First-principles data

formula  symmetry  system  measured  method  remark  volume [Å³/atom]
alpha′-Ag3In  -  -1.2% [110] uniaxial strain  unstrained Ag3In (Pm-3m): volume = 17.79 Å³/atom (diffraction)  vdW-DF-cx  -  18.1
La6LuGaO  F-43m  -  -  SevenNet-0 (machine-learned potential)  -  30.0
In2SnS  I-42d  +3% biaxial strain parallel to (001)  -  MACE-MPA-0+D3(BJ) (machine-learned potential)  -  31.0
Sn4Zn4Se7Te  P3m1  -  -  DFT-PBEsol  -  28.6
PdAuCu2In8  I4/mmm  -  -  DFT-PBEsol  -  21.4
chalcopyrite AgGaS2  I-42d  -0.8% biaxial strain in the (100) plane  unstrained AgGaS2 (I-42d): volume = 21.30 Å³/atom (diffraction)  hybrid DFT (HSE06)  -  21.6
SnTaO3  C2  +0.8% biaxial strain parallel to (100)  unstrained SnTaO3 (Pm-3m): volume = 11.68 Å³/atom (diffraction)  PET-OMat-S (machine-learned potential)  -  17.5
Ba3CaAg4Se2Te2F4  I4mm  -  -  SCAN+rVV10  -  22.3
MnFe  Pm-3m  -  -  DFT-PBEsol  -  10.7
Ti3Fe4Sn  P4/mmm  -  -  SevenNet-l3i5 (machine-learned potential)  -  13.4
Mn4Co8ZnIn3  Pm-3m  +0.5% biaxial strain parallel to (110)  -  DFT (r2SCAN)  doubtful  13.2
Ti2HfMoC4  C2/m  +0.75% biaxial strain parallel to (001)  -  hybrid DFT (HSE06)  -  10.7
La3Mg4Lu  P4/mmm  -  -  DFT (r2SCAN)  -  29.9
RuNi5Cu4  P4/mmm  -  -  SOGGA  -  11.0
InGa2Al2P5  C2221  -  -  hybrid DFT (HSE06)  -  21.4
Li2InBS4  I-4  -  -  PET-MAD-S 1.6 (machine-learned potential)  -  18.9
In2S3  R-3c  -  volume = 21.83 Å³/atom (diffraction)  PET-MAD-S 1.6 (machine-learned potential)  -  22.2
Sn2TiS3Te3  P3m1  -  -  r2SCAN+rVV10  doubtful: two programs disagree under rev-vdW-DF2  26.4
C2N4O4S3  C2/c  under 1.5 GPa  C2N4O4S3 (C2/c) at ambient pressure: volume = 15.61 Å³/atom (293 K, diffraction)  r2SCAN+D3(BJ)  -  13.7
CsLiZrF6  P-31c  -  -  hybrid DFT (HSE06)  -  19.0
La3Co2NiSn3  P-62m  -  -  DFT (r2SCAN)  -  21.7
Ru4Co  Immm  -  -  DFT (r2SCAN)  -  13.0
Pt2Ge3  P63/mmc  -  -  DFT (LDA)  -  17.5
MgY2GaO  P4/mmm  -  -  DFT (LDA)  -  18.1